Calculated properties

Hg7O3Cl2 in No. 57, +2% (001) biaxial strain, out-of-plane dimension fixed
functional: CHGNet 0.3.0 (machine-learned potential)
remark: without LO-TO splitting
highest zone-center phonon: 447 cm⁻¹

Ir3Co2 in No. 139
functional: DFT-r2SCAN
volume: 13.0 Å³ per atom

Y6ScAlN8 in P2/m
functional: DFT-r2SCAN
remark: doubtful
electron effective mass: 0.25 electron masses

CaSn2Bi2 in No. 166, (10-10) in-plane biaxial strain of -1%
functional: DFT-r2SCAN
volume: 32.2 Å³ per atom

Y2NiZnO6 in No. 12
functional: DFT-PBEsol
volume: 10.6 Å³ per atom

MgGe6 in No. 63
functional: PET-OMat-S (machine-learned potential)
lowest optical phonon at the zone centre (negative if imaginary): 26.54 cm⁻¹

Hf6VCrMn8 in I4/mmm, on the lattice of Ti6VCrMn8
functional: DFT-PBEsol
density of states within about 0.4 eV of the Fermi level: 0.840 states/eV per atom
spin polarisation near the Fermi level: -3.63 %
shear modulus (Hill average): 107.6 GPa
Young's modulus (Hill average): 291.2 GPa
elastic constant C11: 470.5 GPa
elastic constant C12: 284.9 GPa

NbS in P-6m2, +1.5% uniaxial strain along [1-100]
functional: rev-vdW-DF2
volume: 15.8 Å³ per atom
measured: unstrained NbS (P-6m2): volume 15.55 Å³/atom (diffraction)